DFT results

Au$_3$CsSe$_2$ (P-3m1) / PBEsol / computed minimum vertical band gap: 1.840 eV
Hf4ZrN5 (R-3m), +1% uniaxial strain along [11-20], other dimensions held / MACE-MPA-0 (machine-learned potential) / strain energy E$_s$: 1.529 meV per atom / applied uniaxial stress (σ > 0 for tension): 4.138 GPa
In$_4$P$_3$Sb (P-43m) / r²SCAN / bulk modulus B: 61 GPa
wolframite-type MgWO4 (P2/c), -0.8% biaxial strain in the (100) plane / r²SCAN / strain energy E$_s$: 1.349 meV per atom / mean in-plane stress σ$_∥$ (positive = tensile): -2.206 GPa
MnP-type nickel monosilicide / r²SCAN / volume per atom: 12 Å³ per atom [observed: volume 12.09 Å³/atom (diffraction)]
cadmium metastannate (R32) / SevenNet-l3i5+D3(BJ) (machine-learned potential) / elastic stiffness coefficient c$_{44}$: 44.53 GPa / ν (Hill average): 0.362 / longitudinal wave velocity of the polycrystalline aggregate: 5.401 km/s / aggregate shear-wave velocity V$_S$: 2.510 km/s / elastic-constant Debye temperature T$_D$: 355.6 K [observed: CdSnO3 (perovskite structure, Pnma): longitudinal speed of sound 6.33 km/s (polycrystal), transverse speed of sound 3.38 km/s (polycrystal)]
NaLaZr2O6 (Pmm2) / HSE06@PBE / computed minimum vertical band gap: 5.672 eV
Co$_3$Ni$_2$Pd$_5$ (Cmmm) / MACE-MPA-0 (machine-learned potential) / lowest optical phonon frequency at Γ (imaginary shown as negative): 91.50 1/cm
Co$_4$NbTa (R-3m), +4.5% (0001) biaxial strain / PBEsol / length of lattice vector a: 4.904 angstrom / c lattice constant: 22.31 angstrom / density: 10.93 g/cm³ / mean nearest-neighbour (NN) spacing: 2.455 angstrom / shortest Nb–neighbor distance in the first coordination shell: 2.703 angstrom / longest Nb–neighbour distance in the first coordination sphere: 2.960 angstrom
Co$_2$Cu$_3$ (R-3m) / MACE-MPA-0 (machine-learned potential) / E$_f$: 0.1 eV atom⁻¹
fcc calcium, pressure: 8 GPa / PET-OMAD-S (machine-learned potential) / volume per atom: 30 Å³ per atom [observed: Ca (Fm-3m) at ambient pressure: volume 43.63 Å³/atom (299 K, diffraction)]
Ag$_3$Bi$_2$K$_3$ (P-6m2) / PET-OMat-S (machine-learned potential) (remark: without LO-TO splitting) / highest optical phonon frequency at Γ: 193 1/cm
Fe$_2$Se$_4$Zn (Fd-3m) / PET-OMat-S (machine-learned potential) (remark: not the ground state; without LO-TO splitting) / highest optical phonon frequency at Γ: 266 1/cm
Ge$_3$Ru$_4$Si (R3) / PET-OMat-S (machine-learned potential) / volume per atom: 14 Å³ per atom
CoMoNi$_2$ (Pmmm) / PBEsol (remark: not the ground state) / density: 9.843 g/cm³ / mean nearest-neighbour (NN) spacing: 2.432 angstrom / length of lattice vector a: 2.543 angstrom / unit-cell parameter b: 3.644 angstrom / c lattice constant: 4.956 angstrom / average of the 12 shortest interatomic distances from the Mo site: 2.548 angstrom
Ta3Nb2C5 (C2/m), +2% biaxial strain in the (001) plane / MACE-MPA-0 (machine-learned potential) / volume per atom: 12 Å³ per atom